Simulation summary

crystal, space group, case, measured, method, remark, theoretical minimum direct energy gap [eV]
monoclinic InTe, "C2/m, no. 12", -, "InTe (tetragonal TlSe-type, I4/mcm): band gap 0.4 eV (77 K, scanning tunnelling spectroscopy)", RPBE, doubtful: the gap is so narrow that the bands may be crossed or inverted, 0.264
orthorhombic SnGe2O6, "C222, no. 21", -, -, HSE06@PBE, -, 4.371
cubic ordered Sr0.5Ca0.5Hf0.5Zr0.5O3, "F-43m, no. 216", pressure: 12 GPa, -, HSE06@PBE, -, 5.497
monoclinic SnGeSiS6, "Cc, no. 9", -, -, HSE06@PBE, -, 2.959
Al3Ta3N8, Pm, "+1.5% biaxial strain in the (001) plane, other dimensions held", -, HSE06@PBE, -, 3.799
orthorhombic Sr2SbNbO6, "Pmm2, no. 25", -, -, HSE, -, 1.911
trigonal Sc2Ge2O5, "P-3m1, no. 164", -, -, PBEsol0, -, 2.426
rhombohedral ordered Mg0.4Zn0.6O, "R3m, no. 160", -, "Mg0.4Zn0.6O (alloy, wurtzite, P63mc): optical gap 4.35 eV (film, 298 K, approximate, excitonic absorption edge, barrier layers, optical transmittance)", vdW-DF-cx, -, 1.313
zincblende SiC, -, -, "smallest direct gap 6.0 eV (cubic, 300 K)", HSE, -, 5.744
monoclinic Ga2AlAs3, "Cm, no. 8", uniaxial [100] strain of -1%, -, HSE06@PBE, -, 1.148
monoclinic K2Sn2Se5, "C2/c, no. 15", pressure: 4.5 GPa, -, LDA, -, 0.642
tetragonal CsPbBr2I, "P4/mmm, no. 123", uniaxial [110] strain of +0.8%, -, GGA-PBEsol, -, 1.260
orthorhombic ordered MoSe1.5Te0.5, "Imm2, no. 44", +3% (010) biaxial strain, "MoSe1.5Te0.5 (alloy, P63/mmc): optical gap 1.42 eV (1 layer, photoluminescence peak)", HSE03, -, 0.763
monoclinic ordered Ta1.5Nb0.5Se5, "Pm, no. 6", -, -, GGA-PBEsol, -, 0.754
zinc-blende GaSb, F-43m, -, "band gap 0.72 eV (zinc blende, 300 K, optical absorption)", HSE, -, 0.721
GeS, -, "sheet, on the lattice of GeSe", -, PBE0@PBE, -, 3.017